{"compound": "Cu2NiSnSe4", "space_group": "I-4", "method": "GGA-PBE", "theoretical energy band gap [eV]": 0.00, "expt.": "band gap = 1.1 eV (powder, diffuse reflectance)"}
{"compound": "monoclinic ordered Cd0.25Zn0.75O", "space_group": "Pm, #6", "method": "GGA-PBE", "theoretical energy band gap [eV]": 0.34, "expt.": "Cd0.25Zn0.75O (alloy, P63mc): band gap = 2.46 eV (film, near-band-edge luminescence)"}
{"compound": "C", "space_group": "R-3m", "system": "+1.2% biaxial strain in the (0001) plane", "method": "GFN1-xTB (tight binding)", "theoretical energy band gap [eV]": 0.00, "expt.": "unstrained C (diamond, Fd-3m): band gap = 5.5 eV (300 K)"}
{"compound": "monoclinic B4PAsSb2", "space_group": "Pm, #6", "method": "MS2", "theoretical energy band gap [eV]": 0.79}
{"compound": "monoclinic Hf3CN2", "space_group": "C2/m, #12", "system": "ordering with C2/m symmetry, 44% of pairs unlike", "method": "LDA", "theoretical energy band gap [eV]": 0.00}
{"compound": "monoclinic ZnMg2O3", "space_group": "C2/m, #12", "method": "GGA-PBE", "theoretical energy band gap [eV]": 2.84}
{"compound": "cubic TiGeO4", "space_group": "F-43m, #216", "method": "GW (G₀W₀@PBE)", "theoretical energy band gap [eV]": 6.88}
{"compound": "half-Heusler TiPtGe", "space_group": "F-43m", "system": "+2.4% uniaxial strain along [001]", "method": "LAK", "theoretical energy band gap [eV]": 1.07}
{"compound": "corundum-type In2O3", "space_group": "R-3c", "system": "+3% uniaxial strain along [0001], other dimensions held", "method": "PBE0@PBE", "theoretical energy band gap [eV]": 3.20, "expt.": "unstrained In2O3 (corundum type, R-3c): band gap = 3.0 eV (approximate)"}
{"compound": "trigonal ordered Hf0.2Ti0.8S0.6Se1.4", "space_group": "P3m1, #156", "system": "-2.4% (0001) biaxial strain", "method": "r²SCAN", "theoretical energy band gap [eV]": 0.00}
{"compound": "O3-type CrNaS2", "method": "HSE", "theoretical energy band gap [eV]": 2.46}
{"compound": "tetragonal Al4BaSi3", "space_group": "P4/mmm, #123", "method": "r2SCAN+D3(BJ)", "theoretical energy band gap [eV]": 0.00}
{"compound": "tetragonal VHf3O8", "space_group": "P-4m2, #115", "system": "external pressure of 6 GPa", "method": "LAK", "theoretical energy band gap [eV]": 0.00}
{"compound": "ScInGa2Al2N6", "space_group": "Cm", "system": "+0.5% biaxial strain in the (100) plane", "method": "LDA", "theoretical energy band gap [eV]": 2.00}
{"compound": "tetragonal CdLiH2", "space_group": "P4/mmm, #123", "system": "external pressure of 10 GPa", "method": "r2SCAN+D3(BJ)", "theoretical energy band gap [eV]": 0.00}
{"compound": "MgLa6In", "space_group": "P4/mmm", "system": "on the lattice of MgLa6Al", "method": "r²SCAN", "theoretical energy band gap [eV]": 0.00}